Computed values

* rutile GeO2 in P42/mnm, no. 136, under biaxial strain of -1.5% in the (110) plane: OFR2 atomic volume 9.2 Å³/atom; vs experiment: unstrained GeO2 (P42/mnm): volume = 9.20 Å³/atom (diffraction)